Computed values

- Hf2ZrIn3 (Cmmm): HSE06 incompressibility 104 GPa
- zirconium selenide (ZrSe$_{5}$) (Cmcm, orthorhombic): PET-OMAD-S+D3(BJ) (machine-learned potential) incompressibility 38 GPa
- Li2MgGeS2Se2 (C2): PBEsol incompressibility 40 GPa
- TaNb3V (Cm): PET-MAD-S 1.6 (machine-learned potential) incompressibility 129 GPa
- gallium aluminum indium phosphide (Ga$_{2}$Al$_{2}$In$_{3}$P$_{7}$) (Imm2, orthorhombic): PBEsol incompressibility 77 GPa
- zinc cadmium selenide (ZnCd$_{4}$Se$_{5}$) (I$\bar{4}$, tetragonal): PET-OMAD-S (machine-learned potential) incompressibility 54 GPa
- cristobalite-type BPO$_{4}$ (I$\bar{4}$, tetragonal): PET-OMAD-S (machine-learned potential) incompressibility 55 GPa [observed: bulk modulus 56 GPa (powder, high-pressure X-ray diffraction)]
- scheelite-type WBaO$_{4}$ (I4$_{1}$/a, tetragonal), initial structure: I41/a: PBEsol incompressibility 63 GPa [observed: bulk modulus 52 GPa (scheelite, 300 K, powder x-ray diffraction under pressure)]